Zr2ZnC (P63/mmc) by mBEEF (remark: doubtful: it includes the strain energy of another functional's geometry) -> ΔH_f -0.59 eV per atom
cobalt distannide (CoSn2) (Fm-3m, no. 225), -1% equibiaxial strain in (001) by HSE06 -> volume 18.7 A^3/atom; vs experiment: unstrained CoSn2 (I4/mcm): volume 18.42 Å³/atom (diffraction)
α-stannous sulfide (Pnma, no. 62), at a pressure of 3 GPa by r²SCAN -> a-axis lattice constant 11.03 angstrom, cell parameter along the b axis 3.941 angstrom, length of lattice vector c 4.302 angstrom, crystal density 5.356 g/cm^3, mean nearest-neighbour distance 2.619 angstrom, shortest bond length from Sn to its first coordination sphere 2.619 angstrom; vs experiment: SnS (Pnma): a = 11.188, b = 3.977, c = 4.318 Å (295 K, powder XRD, on the paper's own axes); SnS (Pnma) at ambient pressure: density 5.27 g/cm³
GaAlPAs (R3m, no. 160) by GGA-PBEsol -> ΔH_f -0.41 eV per atom